r²SCAN gives MgZn5S4Te2 (P3m1) a lattice constant a of 4.002 Å, a lattice constant c of 19.93 Å, a density ρ of 4.414 g/cm3 and a mean nearest-neighbour (NN) spacing of 2.410 Å. DD-RSH-CAM predicts that CaWO4 (P2/c) has a theoretical lowest direct band-gap energy E_dir of 6.687 eV. vdW-DF2 predicts that MgZn3O4 (P-4m2) (in the unit cell of CdZn3O4) (remark: without LO-TO splitting) has a maximum zone-center phonon frequency (no LO-TO splitting) of 510 cm^-1. MACE-MPA-0 (machine-learned potential) gives Pd3Ag (Pm-3m) (-2.25% biaxial strain in the (001) plane) a volume of 15.7 Å^3/atom. PET-OMAD-S (machine-learned potential) gives Ca3Zn2Ga (P4/mmm) (+1% biaxial strain in the (100) plane) a volume of 23.8 Å^3/atom. r²SCAN gives MgCaO2 (Pmmn) a density ρ of 3.446 g/cm3, a mean nearest-neighbour (NN) spacing of 2.171 Å, a lattice constant a of 3.147 Å, a length of lattice vector b of 4.609 Å, a lattice constant c of 6.404 Å and an average Ca-site bond length (6 nearest neighbors) of 2.338 Å. r²SCAN gives Sr2SF2 (P-3m1) a lattice constant a of 4.166 Å, a lattice constant c of 6.899 Å, a density ρ of 3.929 g/cm3 and a mean nearest-neighbour (NN) spacing of 2.596 Å. HSE gives Ba2PbSnSe3S (Pm) (-1% strain applied along the [001] axis) a theoretical energy gap of 1.84 eV. GGA-PBEsol predicts that HfGe2 (Cmcm) (-4.5% biaxial strain in the (010) plane, other dimensions held) has a mean density of states in a window of roughly ±0.2 eV centred on EF of 0.274 states/eV per atom, a total energy per atom referenced to zero strain of 78.48 meV per atom and a mean in-plane stress (negative in compression) of -18.05 GPa. HSE predicts that BeHg3Te4 (I-42m) has a minimum optical phonon frequency ω_min at the Γ point (imaginary modes negative) of 26.86 cm^-1. LAK predicts that MgLiVO4 (Cmcm) (external pressure of 5 GPa) has a theoretical lowest direct band-gap energy E_dir of 4.033 eV. When MgLiVO4 (Cmcm) at ambient pressure is measured, the band gap is 3.43 eV (powder, UV-Vis diffuse reflectance). r²SCAN gives LuCuCd (P63/mmc) a minimum optical phonon frequency ω_min at the Γ point (imaginary modes negative) of 67.91 cm^-1. optB86b-vdW predicts that BaLaPd2P2 (P-3m1) (at 1.5 GPa) has a volume of 22.0 Å^3/atom. mBEEF gives Al4NAs3 (Amm2) (biaxially strained by +1.5% in the (001) plane, cell otherwise fixed) a total energy per atom referenced to zero strain of 4.953 meV per atom and a mean in-plane stress (negative in compression) of 2.765 GPa. PET-MAD-S 1.6 (machine-learned potential) predicts that RaSnO3 (Pm-3m) has an incompressibility of 138 GPa. r²SCAN predicts that rock-salt HfC (Fm-3m) (+1% uniaxial strain along [110]) has a mean density of states in a window of roughly ±0.2 eV centred on EF of 0.122 states/eV per atom, a direction-averaged Drude plasma frequency of 3.704 eV, a ρ0λ averaged over transport directions of 27.47 10⁻¹⁶ Ω m², a total energy per atom referenced to zero strain of 1.724 meV per atom and a σ (uniaxial, tension positive) of 4.479 GPa. r²SCAN gives RbLiZnS2 (C2/c) (biaxially strained by +4.5% in the (100) plane, cell otherwise fixed) a total energy per atom referenced to zero strain of 22.95 meV per atom and a mean in-plane stress (negative in compression) of 3.325 GPa. HSE predicts that CaTiSb2 (R3m) has a minimum optical phonon frequency ω_min at the Γ point (imaginary modes negative) of 113.0 cm^-1. SevenNet-l3i5 (machine-learned potential) gives SrGeSeO6 (P312) an incompressibility of 103 GPa. HISS+SOC gives MgP2O6 (C2/m) (remark: without LO-TO splitting) a maximum zone-center phonon frequency (no LO-TO splitting) of 1338 cm^-1. r²SCAN gives PtSnS (Pca21) an average electron effective mass of 0.22 m0. PBE0 predicts that MgCdHg2Te4 (I-42m) has a theoretical lowest direct band-gap energy E_dir of 1.613 eV. HSE predicts that SrLaPt2P2 (P-3m1) has a ΔEf of -1.42 eV/atom. r²SCAN predicts that Cs5NaH4F2 (Cmmm) has an average bond length from Na to its 6 closest atoms of 2.777 Å. r²SCAN predicts that Cu2SiO4 (I-42d) (+0.8% (001) biaxial strain) has a mean density of states in a window of roughly ±0.4 eV centred on EF of 0.406 states/eV per atom, a spin polarization P close to the Fermi level of -79.24 %, a largest local spin magnetic moment μ_spin of 0.703 μB, a total energy per atom referenced to zero strain of 0.405 meV per atom and a mean in-plane stress (negative in compression) of 0.577 GPa. r²SCAN gives Hg4SiGe3 (Pmm2) (remark: doubtful: two programs disagree under PBEsol) an average Hg-site bond length (4 nearest neighbors) of 2.836 Å. GGA-PBEsol predicts that NbMoRhAl5 (Pmm2) has a mean density of states in a window of roughly ±0.2 eV centred on EF of 0.551 states/eV per atom, a G_Hill of 73.67 GPa, a polycrystalline Young's modulus (Hill) of 190.7 GPa, a VRH Poisson's ratio of 0.294, a longitudinal sound velocity vl (polycrystalline) of 6.543 km/s and a transverse acoustic velocity vT in polycrystalline form of 3.534 km/s. HSE predicts that SrPt2Zn3 (P6/mmm) (+2.25% shear strain between [11-20] and [1-100]) has a theoretical energy gap of 0.00 eV. GLLB-SC predicts that Zn4SSe3 (Cm) (-1.5% biaxial strain in the (001) plane, other dimensions held) has a theoretical lowest direct band-gap energy E_dir of 2.606 eV. Hartree-Fock gives BeZn3Te4 (P-43m) a theoretical energy gap of 8.15 eV. LDA predicts that CdSc2ZrO (P4/mmm) has a volume of 16.6 Å^3/atom. HSE predicts that VRh2Sn (I4/mmm) has a volume of 15.2 Å^3/atom. Measurements on it find a volume of 15.04 Å³/atom (diffraction).